Calculated properties

Fe3Co2Pd (P-3m1, No. 164) by MACE-MPA-0 (machine-learned potential) -> lowest zone-center optical phonon frequency (negative if imaginary) 126.2 cm⁻¹
Ta3NbS10 (Pmm2, No. 25) by SevenNet-0 (machine-learned potential) -> lowest zone-center optical phonon frequency (negative if imaginary) -97.06 cm⁻¹
BN (P-6m2, No. 187), under uniaxial strain of +1% in the [11-20] direction by DFT-LDA -> lowest zone-center optical phonon frequency (negative if imaginary) 59.99 cm⁻¹
half-Heusler TiPtGe, +1% equibiaxial strain in (111) by r2SCAN meta-GGA -> lowest zone-center optical phonon frequency (negative if imaginary) 190.2 cm⁻¹
hcp Au (P63/mmc), +0.5% biaxial strain in the (11-20) plane by SevenNet-l3i5 (machine-learned potential) -> lowest zone-center optical phonon frequency (negative if imaginary) 27.10 cm⁻¹
LiRuZn2 (Fm-3m) by MACE-MPA-0 (machine-learned potential) -> lowest zone-center optical phonon frequency (negative if imaginary) 141.3 cm⁻¹
Janus SnSSe, -1.5% equibiaxial strain in (0001) by PET-MAD-S 1.6+D3(BJ) (machine-learned potential) -> lowest zone-center optical phonon frequency (negative if imaginary) 141.9 cm⁻¹
CaBaZr2O6 (P4mm, No. 99) by SevenNet-l3i5 (machine-learned potential) -> lowest zone-center optical phonon frequency (negative if imaginary) -66.18 cm⁻¹
GaAlP2 (P-4m2, No. 115), under uniaxial strain of +0.75% in the [100] direction by DFT (PBE) -> lowest zone-center optical phonon frequency (negative if imaginary) 123.2 cm⁻¹
HfTaGe2 (P4/mmm, No. 123) by DFT (PBEsol) -> lowest zone-center optical phonon frequency (negative if imaginary) 49.50 cm⁻¹
LiAg3Al4O8 (C2, No. 5) by MACE-MPA-0 (machine-learned potential) -> lowest zone-center optical phonon frequency (negative if imaginary) 30.31 cm⁻¹
PbIn2O4 (Cc, No. 9) by MACE-MPA-0 (machine-learned potential) -> lowest zone-center optical phonon frequency (negative if imaginary) 15.00 cm⁻¹
HgZnS2 (R3m, No. 160) by PET-OMat-S (machine-learned potential) -> lowest zone-center optical phonon frequency (negative if imaginary) 41.50 cm⁻¹
CaF2-type CoSi2, -3% equibiaxial strain in (001) by DFT (PBEsol) -> lowest zone-center optical phonon frequency (negative if imaginary) 317.3 cm⁻¹
wurtzite BeTe, -1.2% equibiaxial strain in (0001) by DFT (PBE) -> lowest zone-center optical phonon frequency (negative if imaginary) 67.78 cm⁻¹, direction-averaged optical dielectric constant 7.411 [experiment: unstrained BeTe (zinc blende, F-43m): electronic permittivity = 7 (298 K, infrared reflection)]
TaSe2, free-standing 2D crystal, +0.75% uniaxial strain along the shortest lattice vector by DFT (PBE) -> lowest zone-center optical phonon frequency (negative if imaginary) 129.8 cm⁻¹
HfZr3O8 (Pmm2, No. 25), +1% equibiaxial strain in (010) by PET-OMat-S (machine-learned potential) -> lowest zone-center optical phonon frequency (negative if imaginary) 30.38 cm⁻¹
Fe4Ni (Fmmm, No. 69) by MACE-MPA-0 (machine-learned potential) -> lowest zone-center optical phonon frequency (negative if imaginary) 61.71 cm⁻¹
Hf2Rh (I4/mcm, No. 140) by DFT (PBEsol) -> lowest zone-center optical phonon frequency (negative if imaginary) 72.52 cm⁻¹
CdZnSSe (P3m1), -2.25% biaxial strain in the (0001) plane by PET-OMat-S (machine-learned potential) -> lowest zone-center optical phonon frequency (negative if imaginary) 44.91 cm⁻¹
Na2PtO2 (Immm, No. 71), +2.4% equibiaxial strain in (001) by DFT (PBE) -> lowest zone-center optical phonon frequency (negative if imaginary) 122.3 cm⁻¹
WMoSe4 (Pmma, No. 51), +0.5% equibiaxial strain in (001) by PBE+D3(BJ) -> lowest zone-center optical phonon frequency (negative if imaginary) 26.54 cm⁻¹
RuSi2 (Fm-3m, No. 225) by DFT (PBEsol) -> lowest zone-center optical phonon frequency (negative if imaginary) 266.7 cm⁻¹
tetragonal BaTiO3 (P4mm) by DFT (PBEsol) -> lowest zone-center optical phonon frequency (negative if imaginary) -118.7 cm⁻¹, direction-averaged optical dielectric constant 6.207, static refractive index n(0) averaged over directions 2.491, double refraction (ne − no) -0.158 [experiment: electronic permittivity = 5.3 (tetragonal perovskite, single crystal, ellipsometry), refractive index = 2.365 (at 546 nm), size of the birefringence = 0.055 (tetragonal, single crystal, 298 K, negative, n_c - n_a = -0.055)]